RbNpTiO5 (C2/c) by r2SCAN meta-GGA → V/N 16.9 A^3/atom
monoclinic Rb2CeSnS4 (P2/m) by r2SCAN+rVV10 → V/N 28.4 A^3/atom
monoclinic KCuNiSe3 (P2_1/m) by r2SCAN meta-GGA → V/N 22.2 A^3/atom
Tl2NiTiO6 (C2/m) by r2SCAN+U → V/N 11.6 A^3/atom
orthorhombic Rb2Pu2O7 (Imma) by r2SCAN+U → V/N 17.2 A^3/atom
Hf15SiO32 (P1) by r2SCAN meta-GGA → V/N 11.4 A^3/atom
Ga2Se2S (Cc) by r2SCAN meta-GGA → V/N 24.0 A^3/atom
orthorhombic ScMoGa (Imma) by r2SCAN meta-GGA → V/N 17.6 A^3/atom
Ba3MnTa4O15 (P4/mbm) by r2SCAN+U → V/N 13.4 A^3/atom
tetragonal WCr3Ni12 (P4/mmm) by r2SCAN meta-GGA → V/N 11.2 A^3/atom
rhombohedral SrPu(BO3)2 (R-3) by r2SCAN meta-GGA → V/N 13.2 A^3/atom
orthorhombic RbAgTe (Pmma) by r2SCAN+rVV10 → V/N 36.1 A^3/atom
rhombohedral Sc2Mg2Rh3 (R-3m) by r2SCAN meta-GGA → V/N 17.8 A^3/atom
monoclinic Hf3Zr2Ge4 (P2_1/c) by r2SCAN meta-GGA → V/N 18.8 A^3/atom
orthorhombic Sc5NiTe2 (Pbam) by r2SCAN meta-GGA → V/N 22.0 A^3/atom
Ta3Ru2 (P4/mmm) by r2SCAN meta-GGA → V/N 16.2 A^3/atom
Zr2FeAg (P4/mmm) by r2SCAN meta-GGA → V/N 18.4 A^3/atom
hexagonal Sc3RhGa5 (P-62m) by r2SCAN meta-GGA → V/N 17.3 A^3/atom
monoclinic Rb2CdThS4 (P2/m) by r2SCAN+rVV10 → V/N 27.6 A^3/atom
wurtzite HgS (P63mc) by r2SCAN+rVV10 → V/N 25.6 A^3/atom; vs measured: HgS (F-43m): volume = 25.05 Å³/atom (diffraction)
hexagonal ZrCo2Ga3 (P6/mmm) by r2SCAN meta-GGA → V/N 14.3 A^3/atom
monoclinic C4H7NO4 (P2_1) by r2SCAN+rVV10 → V/N 7.9 A^3/atom; vs measured: volume = 8.42 Å³/atom (diffraction)
tetragonal Cs2TaI2Br4 (I4/mmm) by r2SCAN+rVV10 → V/N 37.0 A^3/atom
tetragonal YCuGa2Al (I-4m2) by r2SCAN meta-GGA → V/N 17.6 A^3/atom